Calculated properties

formula & symmetry & case & functional & remark & computed minimum direct energy gap [eV] & measured \\
\hline
Sn2SSe3 & P-3m1 & -2% uniaxial strain along [1-100] & HSE06@PBE & - & 1.452 & - \\
Ag2F5Li3 & Immm & (001) biaxial strain, ε = +1.6% & GGA-PBEsol & - & 1.266 & - \\
lead telluride (PbTe) & P63/mmc & - & GW (G0W0 from PBE) & - & 1.359 & PbTe (rocksalt, Fm-3m): smallest direct gap = 0.32 eV (300 K, direct) \\
Bi3Ge2SbTe8 & - & sheet, biaxial in-plane strain ε = +3% & HSE06@PBE & - & 1.291 & - \\
scheelite sodium perrhenate & - & - & HSE06@PBE & - & 5.447 & - \\
lead titanate (PbTiO3) & Pm-3m & in the unit cell of PbZrO3 & HSEsol & - & 2.821 & - \\
HfZrO4 & P-4m2 & +2.4% shear strain between [001] and [110] & GW (G0W0 from PBE) & - & 6.023 & - \\
AlIn2O6Y & R3 & uniaxial strain ∥ [0001]: -0.8% & HSE06@PBE & - & 3.987 & - \\
AlAs3Ga2 & Imm2 & (001) biaxial strain, ε = -1.5% & HSE06@PBE & - & 1.784 & - \\
SnSi2O6 & C222 & - & mBJ & - & 5.295 & - \\
ordered WS1.25Te0.75 & Pm & under an applied pressure of 3 GPa & HSE06@PBE & doubtful: the step to a band edge, which was taken from another method's bands, may not hold here & 1.081 & - \\
ordered AlP0.5Sb0.5 & P3m1 & - & HSE06@PBE & - & 0.889 & - \\
ordered Mg0.75Zn0.25O & P4/mmm & - & GW (G0W0 from PBE) & - & 5.299 & - \\
hexagonal mercuric oxide & - & (0001) biaxial strain, ε = -1.5% & GW (G0W0 from PBE) & - & 2.128 & - \\
InAl5N6 & R32 & - & GGA-PBE & - & 2.137 & - \\
rocksalt sodium fluoride & Fm-3m & - & GW (G0W0 from PBE) & - & 10.36 & band gap = 11.5 eV \\
Hf2O6Sn & Immm & - & GGA-PBE & - & 1.972 & - \\
Ga3AlO6 & R3 & +1.5% biaxial strain in the (0001) plane & HSE06@PBE & - & 4.427 & Al0.5Ga1.5O3 (alloy, monoclinic beta, C2/m): band gap = 5.15 eV (film, XPS energy loss onset) \\
Ga3PAsSb & Imm2 & - & GGA-PBE & doubtful: the gap is so narrow that the bands may be crossed or inverted & 0.086 & - \\
rocksalt yttrium nitride & Fm-3m & - & GW (G0W0 from PBE) & - & 1.093 & smallest direct gap = 1.45 eV (powder, optical absorption edge) \\
ordered Ge0.5Si0.5C & P-6m2 & - & rev-vdW-DF2 & - & 1.608 & - \\
BrINbO & - & sheet, biaxial in-plane strain ε = +1.5% & PBE0@PBE & - & 2.704 & - \\
HfO8Si3 & Fmm2 & in the unit cell of GeSi3O8 & GGA-PBE & - & 4.839 & - \\
calomel (mercurous chloride) & - & - & r²SCAN+rVV10 & - & 3.318 & - \\